Calculated properties

AuCs5O2Te (P4/mmm) was studied in LAK, where its cell volume per atom equals 40.3 Å^3/atom.

Within MACE-MPA-0 (machine-learned potential), Cu2NiTa (P4mm) (remark: doubtful: it relaxed to a cell whose proportions differ from the given one's by over 8%) is found to have a cell volume per atom of 13.3 Å^3/atom.

Within r2SCAN+D3(BJ), 1T-HfSe2 (P-3m1) (+0.5% uniaxial strain along [0001]) is found to have a cell volume per atom of 25.2 Å^3/atom.

Within r²SCAN, PbSnAu2Ag2O4 (C2) (+0.5% (001) biaxial strain) is found to have a cell volume per atom of 17.5 Å^3/atom.

BiNaK2 (P63/mmc) (-3% (0001) biaxial strain) was studied in MACE-MPA-0 (machine-learned potential), where its cell volume per atom equals 39.3 Å^3/atom.

Hg4ZnSnSe4Te2 (Cm) (under 4 GPa pressure) was studied in GGA-PBEsol, where its cell volume per atom equals 25.5 Å^3/atom.

Ga6NP2As3 (P3m1) was studied in GGA-PBEsol, where its cell volume per atom equals 19.9 Å^3/atom.

Pt3Si (I4/mcm) was studied in r2SCAN+SOC, where its cell volume per atom equals 14.7 Å^3/atom.

Within WC, PbCaSO6 (P312) is found to have a cell volume per atom of 12.5 Å^3/atom.

Within PET-MAD-S 1.6 (machine-learned potential), Sn3AgAu4 (Pmm2) is found to have a cell volume per atom of 22.2 Å^3/atom.

Within HSE, ZnNaSb (P-6m2) is found to have a cell volume per atom of 27.9 Å^3/atom. Measurements on ZnNaSb (P4/nmm) find a volume of 24.61 Å³/atom (diffraction).

Within PET-MAD-S 1.6 (machine-learned potential), AgSrSCl (P4/nmm) (-1.2% uniaxial deformation along [001]) is found to have a cell volume per atom of 23.0 Å^3/atom.

Within HSE, hexagonal ZrO (P-62m) is found to have a cell volume per atom of 12.7 Å^3/atom. In experiments on ZrO (Fm-3m), the volume is 12.33 Å³/atom (diffraction).

Within rev-vdW-DF2, AgSrSi (I-4m2) is found to have a cell volume per atom of 25.1 Å^3/atom.

Within DFT-LDA, TiNb2Al9 (P-3m1) is found to have a cell volume per atom of 15.1 Å^3/atom.

Ni3RbCs2H9 (R-3m) was studied in MACE-MPA-0 (machine-learned potential), where its cell volume per atom equals 13.6 Å^3/atom.

Pb2Sn2Se2TeS (Cm) was studied in PET-OMAD-S (machine-learned potential), where its cell volume per atom equals 27.8 Å^3/atom.

Within HSE, Ti6HfNb2In3 (Cmmm) is found to have a cell volume per atom of 18.7 Å^3/atom.

Within GGA-PBEsol, ordered Cs0.75Rb0.25Br (Cmmm) (+2% uniaxial deformation along [001]) is found to have a cell volume per atom of 45.2 Å^3/atom.

Within PET-OMat-S (machine-learned potential), PtRh3Mo4 (Cmm2) is found to have a cell volume per atom of 14.9 Å^3/atom.

Ga2CuAgTe2S2 (C2) was studied in PBE0, where its cell volume per atom equals 24.2 Å^3/atom.

BaMgAg2 (R-3m) was studied in r²SCAN, where its cell volume per atom equals 28.6 Å^3/atom.

Within vdW-DF3-opt1, ZrTe (P4/nmm) (-2.4% (001) biaxial strain) is found to have a cell volume per atom of 23.9 Å^3/atom. In experiments on unstrained ZrTe (P-6m2), the volume is 23.68 Å³/atom (diffraction).

Within HSE, CaZnP (C2/m) (+1% uniaxial strain along [010]) is found to have a cell volume per atom of 21.5 Å^3/atom.